Simulation summary

Q: What does r2SCAN give for PbSi<sub>9</sub> (#82) (+5.4% shear deformation between [110] and [001])?
A: The computed VBM–CBM gap is 0.26 eV.

Q: What does r2SCAN give for MoWS<sub>2</sub>Te<sub>2</sub> (#8) (+1.5% (100) biaxial strain, out-of-plane dimension fixed)?
A: The computed VBM–CBM gap is 0.80 eV.

Task: estimate the PBEsol result for CuAu-ordered GaAs<sub>0.5</sub>P<sub>0.5</sub> ((001) biaxial strain, ε = +3%).
Answer: volume per atom 22.4 Å3/atom

Task: estimate the PBEsol result for AlVScC (#187).
Answer: D(E) averaged from about 0.2 eV below to about 0.2 eV above E<sub>F</sub> 0.511 states/eV per atom

Q: What does GFN1-xTB (tight binding) give for AlB3P4 (Pmm2)?
A: The volume per atom is 18.5 Å3/atom.

Task: estimate the PET-MAD-S 1.6 (machine-learned potential) result for tungsten(VI) oxide (#129).
Answer: volume per atom 13.9 Å3/atom
Measurements on WO3 (P4/nmm) find a volume of 13.83 Å³/atom (diffraction).

Task: estimate the PBEsol result for Cd<sub>4</sub>S<sub>2</sub>SeTe (#8) ((001) biaxial strain, ε = -2%).
Answer: volume per atom 27.1 Å3/atom

Task: estimate the WC result for sodium sulphide (#194).
Answer: computed direct gap E<sub>g</sub>,dir 1.637 eV